[MACE-MPA-0 (a learned potential that was trained on PBE), at its own relaxed structure and not DFT's] CrCl2 [Pnnm]: atomic volume = 26.3 Å3/atom; vs experimental value: volume 22.88 Å³/atom (diffraction)
[r2SCAN0] karrooite (MgTi2O5) [Cmcm]: lattice constant a = 3.704 Å, b = 9.659 Å, unit cell dimension c = 9.948 Å; vs experimental value: a = 3.745, b = 9.749, c = 9.991 Å (powder XRD, on the paper's own axes)
[HSE] lacunar spinel GaV4Se8 [F-43m]: spin magnetic moment of V = 1.78 μB
[OFR2] Ni2P [P-62m]: lattice constant a = 5.816 Å, unit cell dimension c = 3.341 Å; vs experimental value: a = 5.862, c = 3.367 Å (hexagonal)
[r2SCAN+D4] NbSe3 [P21/m]: magnetic moment = 0.00 μB per atom
[GGA-PBEsol] Cs2Hg3S4 [Ibam]: atomic volume = 28.7 Å3/atom; vs experimental value: volume 29.19 Å³/atom (293 K, diffraction)
[HSE] elpasolite Cs2NaBiCl6: calculated direct band gap = 4.85 eV
[r2SCAN0] orthorhombic Al2W3O12: highest Γ phonon frequency (with NAC) = 1102 cm-1
[r2SCANh] CaWO4 [I41/a], structure relaxed at the r²SCAN level: calculated direct band gap = 5.46 eV
[r2SCAN+D4] Heusler Pd2ZrIn: lattice constant a = 6.565 Å; vs experimental value: a = 6.553 Å (polycrystal, powder X-ray diffraction)
[OFR2] rock-salt PrAs: lattice constant a = 6.027 Å; vs experimental value: a = 6.01 Å (NaCl type, 298 K)
[GGA-PBE] Yb2Ti2O7 [Fd-3m]: lattice constant a = 10.118 Å; vs experimental value: a = 10.034 Å (293 K, diffraction)
[r²SCAN] ScAu2 [I4/mmm]: cohesive energy = 4.50 eV per atom
[r²SCAN] goslarite (ZnSO4·7H2O): formation energy = -1.18 eV per atom; vs experimental value: formation enthalpy -735.6 kcal/mol for ZnSO4(H2O)7 (goslarite, 298 K)
[HSEsol] rhombohedral BiFeO3 [R3c]: formation energy = -1.48 eV per atom
[BLYP] Mn2SiO4 olivine: isotropic shear modulus = 24.5 GPa, Young's modulus of a randomly oriented polycrystal = 68.2 GPa, Poisson's ratio of a randomly oriented polycrystal = 0.394, C11 = 137 GPa, C12 = 78.0 GPa, C13 = 63.9 GPa; vs experimental value: shear modulus 53.1 GPa (single crystal, 295 K, Brillouin spectroscopy), Poisson's ratio 0.315 (300 K, isotropic, derived from measured elastic moduli)
[RPBE] Li2BeF4 [R-3]: calculated bandgap energy = 7.69 eV
[rVV10] rock-salt EuTe: longitudinal sound speed c_l = 3.24 km/s, transverse acoustic velocity = 1.91 km/s, T_Debye = 187 K; vs experimental value: Debye temperature 140 K (calorimetric, specific heat)
[OFR2] Pt2Al3 [P-3m1]: formation energy = -1.02 eV per atom; vs experimental value: formation enthalpy -475 kJ/mol, or -0.9846 eV/atom (quoted from the de Boer and Pretorius compilations)
[HSEsol] orthorhombic CuFe2S3: atomic volume = 18.5 Å3/atom; vs experimental value: volume 18.68 Å³/atom (diffraction)
[HSEsol] rutile FeF2 [P42/mnm]: lattice constant a = 4.660 Å, unit cell dimension c = 3.274 Å; vs experimental value: a = 4.7, c = 3.3 Å (rutile)
[AM05] Ce7Ni3 [P63mc]: spin magnetic moment of Ce = 0.00 μB
[OFR2] tetradymite-type Sb2Te2Se: formation energy = -0.18 eV per atom
[r2SCANh] C [Fd-3m]: isotropic shear modulus = 562 GPa, Young's modulus of a randomly oriented polycrystal = 1200 GPa, Poisson's ratio of a randomly oriented polycrystal = 0.0674, C11 = 1137 GPa, C12 = 125 GPa, C13 = 125 GPa; vs experimental value: shear modulus 535.7 GPa (diamond, 298 K, isotropic average), Young's modulus 1140 GPa (diamond, indenter), Poisson's ratio 0.07 (diamond, indenter), C11 1079 GPa (cubic, single crystal), C12 125 GPa (diamond, single crystal, 298 K, adiabatic)
[HSE06, corrected for spin-orbit coupling] Re4Si7 [Cm]: calculated direct band gap = 0.43 eV; vs experimental value: ReSi1.75 (alloy, triclinic, P1): smallest direct gap 0.36 eV (298 K, optical measurements)
[optB86b-vdW] orthorhombic CrB: spin magnetic moment of Cr = 0.00 μB
[revPBE+D3] monoclinic Ga2S3 (remark: the highest of several in any direction): ω_LO(q → 0) = 423 cm-1; vs experimental value: Ga2S3 (γ, F-43m): zone-centre LO phonon 10.8 THz (298 K, infrared reflectivity)
[AM05] stibnite-type Bi2S3: atomic volume = 25.0 Å3/atom; vs experimental value: volume 25.11 Å³/atom (diffraction)
[GGA-PBEsol] EuMnO3 [Pnma]: spin magnetic moment of Eu = 6.25 μB, spin magnetic moment of Mn = 2.57 μB
[BLYP] monoclinic NaNiO2: C33 = 177 GPa, C44 = 54.6 GPa, C66 = 72.7 GPa
[MS2] Ta [Im-3m]: atomic volume = 17.6 Å3/atom; vs experimental value: volume 18.06 Å³/atom (diffraction)
[HSEsol] RhAs3 [Im-3]: atomic volume = 18.5 Å3/atom; vs experimental value: volume 18.86 Å³/atom (diffraction)